Simulation summary

| compound | symmetry | case | expt. | functional | remark | result |
|---|---|---|---|---|---|---|
| orthorhombic silicon disulfide | - | Se-for-S substitution, 1 in every 24 substituted | - | HSE06@PBE | - | calculated widest gap near the Fermi level 3.611 eV; calculated gap between filled and empty levels 3.611 eV |
| Cu2Ga2S3Se | C2 | Pd substituting for Cu, 25% Pd | undoped CuGaS1.5Se0.5 (alloy, I-42d): band gap = 2.29 eV (experimental value quoted from Samanta) | PBE | - | calculated widest gap near the Fermi level 0.544 eV; calculated gap between filled and empty levels 0.000 eV |
| Mg2CdZnS4 | R3m | - | - | MS2 | - | calculated widest gap near the Fermi level 2.368 eV; calculated gap between filled and empty levels 2.368 eV |
| MgZnW2O8 | P2 | - | - | PBE0 | - | calculated widest gap near the Fermi level 5.312 eV; calculated gap between filled and empty levels 5.312 eV |
| PbHg2Zn3Se6 | Cm | As substituting for Se (site 6 of 6), 8.33% As | - | PBE | - | calculated widest gap near the Fermi level 0.895 eV; calculated gap between filled and empty levels 0.000 eV |
| Ge3Si3N8 | Pm | O substituting for N (site 6 of 8), 1 in 16 | - | PBEsol | - | calculated widest gap near the Fermi level 2.779 eV; calculated gap between filled and empty levels 0.000 eV |
| Ge$_4$SSe$_2$Te | Pm, monoclinic | neutral Te-on-Se antisite defect (site 2 of 2), cell size N$_{atoms}$ = 32 | - | PBE0@PBE | - | calculated widest gap near the Fermi level 1.477 eV; calculated gap between filled and empty levels 1.477 eV |
| scandium aluminate perovskite | - | As-for-O substitution (site 1 of 2), 8.33% As substitution | - | PBE0 | doubtful | calculated widest gap near the Fermi level 1.636 eV; net spin moment of the cell 0.000 μB; largest spin moment on one atom 0.000 μB |
| silica (SiO$_2$) | C2, monoclinic | Ag-for-Si substitution (site 2 of 4), 12.5% Ag substitution | undoped SiO2 (phase not stated): band gap = 9.0 eV (indirect) | PBE | - | calculated widest gap near the Fermi level 3.553 eV; calculated gap between filled and empty levels 0.133 eV |
| MgZn$_5$O$_6$ | Cm, monoclinic | N-for-O substitution (site 5 of 6), 16.7% N substitution | - | PBE | doubtful | calculated widest gap near the Fermi level 0.621 eV |
| Mg$_2$CdZnO$_4$ | P4/mmm, tetragonal | Cl-for-O substitution (next to 2 Cd and 4 Mg), 1 in every 16 substituted | - | r2SCAN+D3(BJ)-ATM | - | calculated widest gap near the Fermi level 0.917 eV; calculated gap between filled and empty levels 0.000 eV |
| monoclinic yttrium niobate | - | neutral Y vacancy, cell size N$_{atoms}$ = 24 | YNbO4 (C2/c): optical gap = 4.4 eV (at an unstated temperature, from Tauc plots of transmittance, on a single crystal) | PBEsol | - | calculated widest gap near the Fermi level 2.872 eV; calculated gap between filled and empty levels 0.000 eV |
| diamond cubic Si | Fd-3m | Ga substituting for Si, 1 in 54 | undoped Si (cubic, Fd-3m): band gap = 1.12 eV (298 K) | GFN1-xTB (tight binding) | - | calculated widest gap near the Fermi level 0.451 eV; calculated gap between filled and empty levels 0.000 eV |
| SrMg$_2$FeH$_8$ | P-3m1, trigonal | Ga-for-Mg substitution, 1 in every 6 substituted | - | PW91 | - | calculated widest gap near the Fermi level 1.569 eV; calculated gap between filled and empty levels 0.000 eV |
| cristobalite-like boron arsenate | - | - | - | HSE06@PBE | - | calculated widest gap near the Fermi level 6.307 eV; calculated gap between filled and empty levels 6.307 eV |
| bismuth selenochloride (BiSeCl) | Pnma, orthorhombic | neutral Se vacancy, cell size N$_{atoms}$ = 24 | - | HSE06@PBE | - | calculated widest gap near the Fermi level 2.067 eV; calculated gap between filled and empty levels 2.067 eV |